LaRh6Ge4 (space group P-6m2, no. 187) was studied in r²SCAN, where its length of lattice vector a equals 7.178 Å, its cell parameter along the c axis equals 3.886 Å, its theoretical density equals 10.03 g cm⁻³ and its nearest-neighbor distance averaged over all atoms equals 2.550 Å. In the lab, LaRh6Ge4 (P-6m2) shows a = 7.158, c = 3.873 Å (X-ray diffraction).

Fe3Si2 (space group R-3m, no. 166) (-2.25% biaxial strain in the (0001) plane) was studied in PBEsol, where its length of lattice vector a equals 4.725 Å, its cell parameter along the c axis equals 18.19 Å, its theoretical density equals 6.339 g cm⁻³, its nearest-neighbor distance averaged over all atoms equals 2.349 Å, its minimum first-shell coordination distance d_min of Si equals 2.356 Å and its longest Si bond length in the first coordination shell equals 2.445 Å.

InGa7Te3Se5 (space group P3m1, no. 156) (+1.5% biaxial strain in the (0001) plane) was studied in HSE06+D3, where its length of lattice vector a equals 3.966 Å, its cell parameter along the c axis equals 33.27 Å, its theoretical density equals 5.058 g cm⁻³, its nearest-neighbor distance averaged over all atoms equals 2.531 Å, its minimum first-shell coordination distance d_min of Se equals 2.521 Å and its longest Se bond length in the first coordination shell equals 2.527 Å.

Within HSE06, SrBi2O6 (space group P-31m, no. 162) (at 2.5 GPa) is found to have a length of lattice vector a of 5.527 Å, a cell parameter along the c axis of 5.274 Å, a theoretical density of 7.161 g cm⁻³, a nearest-neighbor distance averaged over all atoms of 2.140 Å, a minimum first-shell coordination distance d_min of Sr of 2.534 Å and a longest Sr bond length in the first coordination shell of 2.534 Å. Measurements on SrBi2O6 (P-31m) at ambient pressure find a = 5.541, c = 5.34 Å (diffraction).